SevenNet-l3i5 (machine-learned potential) predicts that NiRu2Si6 (space group No. 71) has a lowest optical phonon at the zone centre (negative if imaginary) of 94.51 cm⁻¹.
vdW-DF gives CoPbH3 (space group Cmcm) (at 1 GPa) a density of states within about 0.2 eV of the Fermi level of 0.452 states/eV per atom.
DFT-PBEsol predicts that In4AgNi6Pd (space group No. 25) has a density of states within about 0.4 eV of the Fermi level of 0.760 states/eV per atom.
PBE+D3(BJ) gives CdI2-type TiTe2 a bulk modulus of 42 GPa. In experiments on it, the bulk modulus is 28.6 GPa (1T, CdI2-type trigonal, powder, high-pressure synchrotron XRD).
DFT (LDA) gives MnS (space group No. 194) (pressure: 7.5 GPa) a density of states within about 0.2 eV of the Fermi level of 0.389 states/eV per atom, a mean Fermi velocity of 2.742 10⁵ m/s and a largest spin moment on one atom of 2.614 μB. In the lab, MnS (α, Fm-3m) at ambient pressure shows an ordered moment of 5 μB (for Mn, low temperature, neutron diffraction).
DFT (LDA) gives perovskite CdCsF3 (remark: doubtful) a hole mass (harmonic mean over directions) of 0.974 m_e.
HSE06@PBE predicts that ZnAg2GeS4 (space group No. 82) has a calculated smallest direct gap of 2.077 eV. Experimentally, ZnAg2GeS4 (tetragonal, I-42m) has a band gap of 2.5 eV.
HSE06@PBE predicts that Ag2Ge2O3 (space group No. 166) (pressure: 6 GPa) has a calculated smallest direct gap of 2.373 eV.
DFT-PBEsol predicts that InGa2AlP4 (space group P-4m2) (+3% uniaxial strain along [001]) has a lattice constant a of 3.885 Å, a lattice constant c of 11.48 Å, a density of 3.883 g/cm³, a mean distance to the nearest neighbour of 2.396 Å, a shortest distance from Ga to its first shell of neighbours of 2.372 Å and a longest distance from Ga to its first shell of neighbours of 2.384 Å.
rev-vdW-DF2 gives an ultrathin sheet of WSeTe (ε_biax = +2% in plane) (remark: doubtful) a hole mass (harmonic mean over directions) of 3.225 m_e.
DFT-PBE predicts that NiCoTiSi6 (space group No. 156) (remark: doubtful: the average over energy may be far from the value at the Fermi level itself, and can even change the other way) has a density of states within about 0.2 eV of the Fermi level of 0.251 states/eV per atom.
GFN1-xTB (tight binding) predicts that ordered GaP0.5Sb0.25As0.25 (space group No. 8) (+2.4% biaxial strain parallel to (001), zero out-of-plane strain) has an energy relative to the unstrained cell of 11.83 meV/atom and a mean in-plane stress, positive in tension of 3.078 GPa.